DFT results

When orthorhombic PZT 50/50 (Pmm2) ((001) in-plane biaxial strain of +0.5%) is calculated with r2SCAN, the longest O bond length in the first coordination shell is 2.127 Å.
When monoclinic CaMnTe2 (C2/m) (-1.5% strain applied along the [010] axis) is calculated with PBE, the cell length a is 7.541 Å, the b is 4.242 Å, the unit cell dimension c is 7.518 Å, the theoretical density is 5.131 g/cm^3, the mean nearest-neighbour distance is 2.979 Å and the minimum distance from Mn to its nearest neighbors is 2.917 Å.
In the lab, unstrained Cu2S (P43212) shows a volume of 15.02 Å³/atom (diffraction). We ran MACE-MPA-0 (machine-learned potential) on cubic cuprous sulfide (Pn-3m) ((001) in-plane biaxial strain of -3%) and found that its average volume per atom is 20 Å^3/atom.
When CdTe (F-43m) at ambient pressure is measured, the highest zone-centre phonon is 141 cm⁻¹ (Raman scattering). We ran PBEsol on zincblende cadmium telluride (under an applied pressure of 1 GPa) (remark: without LO-TO splitting) and found that its ω_max(Γ) is 147 cm-1.
Measurements on Ba2S3 (I41md) find a = 6.112, c = 15.95 Å (experimental cell quoted from ICSD 70058) and a density of 4.13 g/cm³ (single crystal, X-ray density, X-ray diffraction). When tetragonal Ba2S3 (I4_1md) is calculated with PBE, the cell length a is 6.099 Å, the unit cell dimension c is 16.14 Å, the theoretical density is 4.104 g/cm^3 and the mean nearest-neighbour distance is 2.728 Å.
When tetragonal ZnSnS2 (P4mm) is calculated with optB86b-vdW (remark: doubtful), the mean density of states in a window of roughly ±0.2 eV centred on E_F is 0.171 states/eV per atom.
We ran LDA on tetragonal Ge2CO2 (I-4m2) and found that its elastic constant C13 is 39.62 GPa, its elastic constant C33 is 54.85 GPa, its elastic constant C44 is 39.09 GPa and its Poisson's ratio (Hill) is 0.195.
As measured, GaN (4-coordinated) has a bulk modulus of 189 GPa. We ran r2SCAN+rVV10 on zincblende gallium(III) nitride (F-43m) and found that its B_0 is 195 GPa.
We ran PBE on Na5Cl4I (P4/mmm) and found that its theoretical density is 2.414 g/cm^3, its mean nearest-neighbour distance is 2.948 Å, its cell length a is 8.443 Å, its unit cell dimension c is 3.702 Å and its d_avg (Na site to first-shell neighbours) is 3.041 Å.
When trigonal tellurium (+1.6% strain applied along the [11-20] axis) is calculated with PBE+D3(BJ), the mean transverse strain ε_trans is -0.431 %.
We ran PBEsol on trigonal Co2RuSi6 (P-3m1) (remark: doubtful: it includes the strain energy of another functional's geometry) and found that its formation enthalpy is -0.5 eV per atom.
In the lab, WO3 (P21/c) shows a smallest direct gap of 3.5 eV (direct optical gap, photoelectrochemical). We ran PBE0@PBE on h-tungsten(VI) oxide (P6/mmm) and found that its calculated direct band gap is 3.567 eV.
When TaNbAsP (Imm2) (-3.6% biaxial strain in the (010) plane, other dimensions held) is calculated with r2SCAN, the mean density of states in a window of roughly ±0.2 eV centred on E_F is 0.142 states/eV per atom, the strain energy is 61.83 meV atom⁻¹ and the mean in-plane stress σ_∥ (positive = tensile) is -17.69 GPa.
We ran r2SCAN+D3(BJ)-ATM+SOC on trigonal AlB5N6 (P3m1) and found that its formation enthalpy is -0.9 eV per atom.
When cubic ordered AlSb0.25As0.75 (P-43m) ((001) in-plane biaxial strain of +2.25%) is calculated with PET-MAD-S 1.6 (machine-learned potential), the strain energy is 6.835 meV atom⁻¹ and the mean in-plane stress σ_∥ (positive = tensile) is 2.001 GPa.
We ran PBEsol on trigonal WMoSe2Te2 (P3m1) and found that its calculated band-gap energy is 0.2 eV.